Calculated properties

β-divanadium pentoxide [P21/m], +1% biaxial strain in the (001) plane by rSCAN -> calculated direct gap Eg,dir 1.981 eV [lab value: unstrained V2O5 (Pmmn): smallest direct gap 2.3 eV (powder, diffuse reflectance)]
Ni3CuAl2 [P3m1], +1.2% biaxial strain in the (11-20) plane by HISS -> volume per atom 12.0 Å3/atom